Computed values

crystal & symmetry & case & method & remark & result & experiment \\
\hline
monoclinic Co$_{2}$NiSi$_{6}$ & C2/m, #12 & - & DFT (PBEsol) & - & density of states within about 0.4 eV of the Fermi level 0.250 states/eV per atom & - \\
monoclinic NbAs$_{2}$ & C2/m, #12 & (010) face, 3.4 Å film & SevenNet-0 (machine-learned potential) & - & surface energy 0.85 J/m2 & - \\
rhombohedral SnCSi$_{6}$ & R3m, #160 & - & GFN1-xTB (tight binding) & - & density of states within about 0.4 eV of the Fermi level 0.319 states/eV per atom & - \\
monoclinic Pb$_{6}$SSe$_{5}$ & P2/m, #10 & - & SevenNet-0 (machine-learned potential) & - & shear modulus (Hill average) 19.44 GPa; Young's modulus (Hill average) 50.66 GPa; Poisson's ratio (Hill average) 0.303 & - \\
tetragonal CdSnHg$_{2}$TeS$_{3}$ & I4/mmm, #139 & - & DFT (PBEsol) & - & formation energy -0.23 eV/atom & - \\
1T-PtSSe & - & sheet, 1 layer & r2SCAN meta-GGA & doubtful & ionization potential 6.63 eV & - \\
monoclinic ScIn$_{2}$AlN$_{4}$ & Cm, #8 & (010) face, 5.1 Å film & r2SCAN meta-GGA & - & electron affinity 3.72 eV & - \\
sinoite (Si$_{2}$N$_{2}$O) & - & (010) face, 11.1 Å film & DFT (PBE) & - & electron affinity 3.54 eV & - \\
rutile (TiO$_{2}$) & - & (100) face, 4.6 Å film & optB86b-vdW & - & electron affinity 4.90 eV & TiO2 (rutile, P42/mnm): electron affinity 4 eV (single crystal, vacuum-reduced n-type, derived using Au work function 4.9 eV, Au Schottky barrier height) \\
gamma-TiAl & - & - & r2SCAN meta-GGA & - & formation energy -0.45 eV/atom & formation enthalpy -72.7 kJ/mol \\
monoclinic FeNiB$_{2}$ & P2$_{1}$/m, #11 & (010) face, 7.5 Å film & DFT (PBEsol) & doubtful & surface energy 3.30 J/m2 & - \\
tetragonal ZrO$_{2}$ & P4$_{2}$/nmc, #137 & - & AM05 & - & theoretical widest gap near the Fermi level 3.982 eV; theoretical gap between filled and empty levels 3.982 eV & band gap 5.8 eV (tetragonal) \\
Al3InPAs3 & Amm2 & neutral As vacancy (next to 3 Al and 1 In), 32-atom cell & DFT-LDA & doubtful: the moment doesn't fit the electron count, so bands are partly filled on this k-mesh & theoretical widest gap near the Fermi level 0.595 eV; theoretical gap between filled and empty levels 0.000 eV & - \\
trigonal In$_{2}$AlSb$_{2}$As & P3m1, #156 & (11$\bar{2}$0) face, 4.4 Å film & DFT-LDA & - & electron affinity 3.85 eV & - \\
tetragonal Hf$_{3}$ZrO$_{8}$ & I$\bar{4}$2m, #121 & - & r2SCAN meta-GGA & - & volume 11.0 Å³/atom & - \\
triclinic In$_{12}$P$_{6}$As$_{3}$Bi$_{2}$Sb & P1, #1 & - & revPBE & doubtful: it includes the strain energy of another functional's geometry & energy of mixing from In4P2AsSb and In4P2AsBi in the Cm structure 0.409 meV/atom & - \\